According to r2SCAN+rVV10, AuOBr (space group P2<sub>1</sub>/c, No. 14) has a formation energy of -0.1 eV/atom. At the r²SCAN level, BaZn4As2 (space group Cmmm) (no spin) shows a formation energy of -0.5 eV/atom. According to r2SCAN+rVV10, Cd(NO3)Br (space group Pna21) has a formation energy of -0.7 eV/atom. At the r2SCAN+rVV10 level, PbHf<sub>2</sub>N<sub>3</sub> (space group R-3m, No. 166) shows a formation energy of -1.4 eV/atom. According to vdW-DF-cx, RaHgTeS (space group Cmc21) has a formation energy of -1.1 eV/atom. According to GGA-PBEsol, BaIr2In9 (space group P6/mmm) has a formation energy of -0.3 eV/atom. In experiments on YPd3 (Pm-3m), the formation enthalpy is -316 kJ/mol (give or take 0.067, by direct synthesis calorimetry). At the GGA-PBE level, L12 YPd<sub>3</sub> (space group Pm-3m, No. 221) shows a formation energy of -0.9 eV/atom. According to r²SCAN, LiLu<sub>2</sub>S<sub>4</sub> (space group Fd-3m, No. 227) has a formation energy of -1.9 eV/atom. According to r²SCAN, AgZn2InSe4 (space group I-42m) has a formation energy of -0.7 eV/atom. According to r²SCAN, K<sub>4</sub>CO<sub>4</sub> (space group I-4, No. 82) has a formation energy of -1.5 eV/atom. At the r2SCAN+rVV10 level, K<sub>2</sub>VO<sub>2</sub>N (space group Cmce, No. 64) shows a formation energy of -2.0 eV/atom. Experiment gives AgReO4 (I41/a) a formation enthalpy of -176 kcal/mol (298 K). According to r2SCAN+rVV10, AgReO4 (space group I41/a) has a formation energy of -1.4 eV/atom. At the r²SCAN level, Li<sub>3</sub>Ta<sub>2</sub>VO<sub>9</sub> (space group P3c1, No. 158) shows a formation energy of -2.8 eV/atom. At the r²SCAN level, LaTiVO<sub>6</sub> (space group Cm, No. 8) shows a formation energy of -3.2 eV/atom. According to r²SCAN, Sr2Cu2HfS5 (space group C2/m) has a formation energy of -1.6 eV/atom. At the r²SCAN level, Mo<sub>3</sub>P<sub>2</sub>S<sub>2</sub> (space group R3m, No. 160) shows a formation energy of -0.8 eV/atom.